Calculated properties

Task: estimate the SevenNet-l3i5 (machine-learned potential) result for Ni2Pd4Cu3Al3 (space group No. 156) (remark: without LO-TO splitting).
Answer: top zone-centre optical mode 304 cm-1

Q: What does PET-OMat-S (machine-learned potential) give for potassium ferrate (K2FeO4) (space group No. 63) (remark: without LO-TO splitting)?
A: The top zone-centre optical mode is 841 cm-1.

Q: What does MACE-MPA-0 (machine-learned potential) give for IrCoCu2Al6 (space group P3m1) (remark: without LO-TO splitting)?
A: The top zone-centre optical mode is 370 cm-1.

Q: What does SevenNet-l3i5 (machine-learned potential) give for Sr3PbH2 (space group No. 63) (remark: doubtful: it relaxed to a cell whose proportions differ from the given one's by over 8%; without LO-TO splitting)?
A: The top zone-centre optical mode is 1039 cm-1.

Task: estimate the optB88-vdW result for CsRbBrI (space group No. 123) (remark: without LO-TO splitting).
Answer: top zone-centre optical mode 94 cm-1

Task: estimate the PBEsol result for Mn5In2Al (space group I4/mmm) (remark: without LO-TO splitting).
Answer: top zone-centre optical mode 368 cm-1

Q: What does MACE-MPA-0 (machine-learned potential) give for Au3Zn (space group No. 71) (remark: without LO-TO splitting)?
A: The top zone-centre optical mode is 136 cm-1.

In experiments on C5H9NO3S (P1) at ambient pressure, the highest zone-centre phonon is 3390 cm⁻¹ (FTIR).
Task: estimate the PET-OMat-S+D3(BJ) (machine-learned potential) result for C5H9NO3S (space group No. 1) (at 1.5 GPa) (remark: without LO-TO splitting).
Answer: top zone-centre optical mode 3347 cm-1

Task: estimate the MACE-MPA-0 (machine-learned potential) result for Nb4Si2BC (space group No. 149) (remark: without LO-TO splitting).
Answer: top zone-centre optical mode 557 cm-1

Task: estimate the PBEsol result for YNi4InAl2 (space group No. 166) (remark: without LO-TO splitting).
Answer: top zone-centre optical mode 360 cm-1

Task: estimate the PBEsol result for ScPt5As (space group P4/mmm) (remark: without LO-TO splitting).
Answer: top zone-centre optical mode 273 cm-1

Q: What does PBEsol give for zinc metasilicate (ZnSiO3) (space group No. 72) (+2% uniaxial strain along [001], other dimensions held) (remark: without LO-TO splitting)?
A: The top zone-centre optical mode is 1044 cm-1.

Task: estimate the MACE-MPA-0 (machine-learned potential) result for Fe5Cd (space group No. 65) (remark: without LO-TO splitting).
Answer: top zone-centre optical mode 279 cm-1

Q: What does SevenNet-l3i5 (machine-learned potential) give for Lu5Se4O (space group No. 139) (remark: without LO-TO splitting)?
A: The top zone-centre optical mode is 518 cm-1.

Task: estimate the PBEsol result for MgRhSi2 (space group No. 11) (remark: without LO-TO splitting).
Answer: top zone-centre optical mode 440 cm-1

Q: What does r2SCAN give for Fe2Co2Sn (space group R-3m) (remark: without LO-TO splitting)?
A: The top zone-centre optical mode is 254 cm-1.

Task: estimate the MACE-MPA-0 (machine-learned potential) result for Ta6CrMo5 (space group No. 71) (remark: without LO-TO splitting).
Answer: top zone-centre optical mode 239 cm-1

Task: estimate the PET-OMAD-S (machine-learned potential) result for Pb2MgSSe2 (space group I4mm) (remark: without LO-TO splitting).
Answer: top zone-centre optical mode 262 cm-1

Task: estimate the PET-OMat-S (machine-learned potential) result for CdSnCl6 (space group No. 148) (remark: without LO-TO splitting).
Answer: top zone-centre optical mode 286 cm-1

Task: estimate the PBEsol result for Cr4Mg (space group No. 87) (remark: without LO-TO splitting).
Answer: top zone-centre optical mode 388 cm-1

Task: estimate the PBEsol result for UNiSb2 (space group No. 129) (remark: not the ground state; without LO-TO splitting).
Answer: top zone-centre optical mode 203 cm-1

Task: estimate the MACE-MPA-0 (machine-learned potential) result for Pb4CaO5 (space group I4/m) (remark: without LO-TO splitting).
Answer: top zone-centre optical mode 474 cm-1

Q: What does PET-OMat-S (machine-learned potential) give for NbIrGe (space group No. 111) (remark: without LO-TO splitting)?
A: The top zone-centre optical mode is 284 cm-1.

Q: What does PET-OMat-S (machine-learned potential) give for ZrIr2SiGe (space group No. 107) (remark: without LO-TO splitting)?
A: The top zone-centre optical mode is 532 cm-1.